10H-carborundum [P3m1], -2% [0001] uniaxial strain by SevenNet-0 (machine-learned potential) -> cell volume per atom 10.4 A^3/atom; vs experimental value: unstrained SiC (P3m1): volume = 10.34 Å³/atom (diffraction)
AgBi2In [Immm] by GGA-PBE -> cell volume per atom 28.7 A^3/atom
GaLi2Pd [F-43m] by GGA-PBE -> cell volume per atom 14.2 A^3/atom
CaO6SrTi2 [Cmmm], under biaxial strain of +2% in the (001) plane by RPBE+U -> cell volume per atom 12.6 A^3/atom
AlC2Ta3 [P63/mmc], under biaxial strain of +1.5% in the (10-10) plane by GGA-PBEsol -> cell volume per atom 13.4 A^3/atom; vs experimental value: unstrained AlC2Ta3 (P63/mmc): volume = 13.32 Å³/atom (293 K, diffraction)
Li2InSn [Fm-3m], at 8 GPa by GGA-PBEsol -> cell volume per atom 16.4 A^3/atom
barium dichloride [Pnma], under biaxial strain of -1.5% in the (100) plane by MACE-MPA-0 (machine-learned potential) -> cell volume per atom 30.4 A^3/atom; vs experimental value: unstrained BaCl2 (Pnma): volume = 29.24 Å³/atom (diffraction)
Cd2SeTe [R3m], under biaxial strain of +3% in the (0001) plane by GGA-PBEsol -> cell volume per atom 32.2 A^3/atom
monoclinic lithium zirconium oxide [C2/c] by GGA-PBE -> cell volume per atom 10.4 A^3/atom
CdCs6NiO2 [P-6m2] by MACE-MPA-0 (machine-learned potential) -> cell volume per atom 49.2 A^3/atom
Cl2KPPb2 [P-6m2], under 4 GPa by PBE+D3(BJ) -> cell volume per atom 26.2 A^3/atom
MgO3Zn2 [P3m1], under biaxial strain of -1.5% in the (10-10) plane by MACE-MPA-0+D3(BJ) (machine-learned potential) -> cell volume per atom 11.9 A^3/atom